Simulation summary

## MnAu (Pm-3m)
DFT-PBE results
remark: not the ground state
volume per atom: 17 Å^3/atom

## Ti2Pt3Se10 (P-3m1)
GFN1-xTB (tight binding) results
volume per atom: 19 Å^3/atom

## HgZnSSe (P3m1)
Stillinger-Weber (force field) results
volume per atom: 24 Å^3/atom

## IrCo2 (C2/c)
MACE-MPA-0 (machine-learned potential) results
volume per atom: 12 Å^3/atom

## Ca3SiO (Imma), +2% biaxial strain in the (001) plane
PET-OMAD-S (machine-learned potential) results
volume per atom: 21 Å^3/atom
measured: unstrained Ca3SiO (Pnma): volume = 20.98 Å³/atom (diffraction)

## WMoO6 (P21/m)
SevenNet-l3i5 (machine-learned potential) results
volume per atom: 15 Å^3/atom

## Re4S3Se2Te3 (P3m1)
PBE+D3(BJ) results
volume per atom: 20 Å^3/atom

## AlCu2InO4 (P-3m1), -0.8% biaxial strain in the (0001) plane
PBE+D3(BJ) results
volume per atom: 12 Å^3/atom

## YIn3O6 (R3)
MACE-MPA-0 (machine-learned potential) results
volume per atom: 14 Å^3/atom

## CoAg2Cu5 (P3m1), -2.25% uniaxial strain along [1-100]
DFT-PBE results
volume per atom: 13 Å^3/atom

## Li3MoI6 (Fm-3m), at a pressure of 15 GPa
DFT-PBEsol results
volume per atom: 25 Å^3/atom

## HfSnO4 (I41/a)
PET-OMat-S (machine-learned potential) results
volume per atom: 12 Å^3/atom

## Y4AsO4Cl (P2/m)
DFT-PBE results
volume per atom: 17 Å^3/atom

## Tb3Fe4Si4 (Immm)
DFT-PBE results
volume per atom: 16 Å^3/atom

## AlSbO4 (P21), at 1.5 GPa
DFT-PBE results
volume per atom: 18 Å^3/atom

## 6H-ZnS, initial structure: P63mc, variant 2
PET-MAD-S 1.6 (machine-learned potential) results
volume per atom: 20 Å^3/atom
measured: ZnS (4-layer polytype, P63mc): volume = 19.81 Å³/atom (diffraction)

## C49 HfSi2 (Cmcm)
PET-MAD-S 1.6 (machine-learned potential) results
volume per atom: 16 Å^3/atom
measured: volume = 16.23 Å³/atom (diffraction)

## KLaRu2O6 (Amm2), (001) plane strained biaxially by +3.6%
DFT-r2SCAN results
volume per atom: 13 Å^3/atom

## NbMoSe2Te2 (P-6m2), +1% biaxial strain in the (0001) plane
rev-vdW-DF2 results
volume per atom: 24 Å^3/atom

## B1 CrC
DFT-PBE results
volume per atom: 9 Å^3/atom

## CdO (F-43m)
DFT (LDA) results
volume per atom: 15 Å^3/atom
measured: CdO (Fm-3m): volume = 12.95 Å³/atom (diffraction)

## Li2AuZnCd4 (R3m)
DFT-PBE results
volume per atom: 18 Å^3/atom

## SnCl4 (P2/c)
DFT (LDA) results
volume per atom: 24 Å^3/atom

## 4H-SiC, relaxed from P63mc
DFT-PBE results
volume per atom: 11 Å^3/atom
measured: SiC (R3m): volume = 10.36 Å³/atom (diffraction)

## ZrSi4C5 (I-4)
GFN1-xTB (tight binding) results
volume per atom: 12 Å^3/atom

## B2NP (R3m), uniaxial [0001] strain of +0.8%
rev-vdW-DF2 results
volume per atom: 9 Å^3/atom

## Ca2N (R-3m)
PET-OMAD-S (machine-learned potential) results
volume per atom: 25 Å^3/atom
measured: volume = 24.02 Å³/atom (298 K, diffraction)

## Hf3GeO8 (Cm)
DFT-PBE results
volume per atom: 14 Å^3/atom

## SiGe5N8 (Pm), (001) plane strained biaxially by +1.6%
DFT-PBEsol results
volume per atom: 12 Å^3/atom

## AlB7P8 (P-6m2)
PBE+D3(BJ) results
volume per atom: 16 Å^3/atom

## Cd3ZnSe4 (P21), uniaxial [001] strain of +1.5%
DFT-PBEsol results
volume per atom: 27 Å^3/atom

## Mn2FePtZn4 (Pmmm)
PET-OMat-S (machine-learned potential) results
volume per atom: 14 Å^3/atom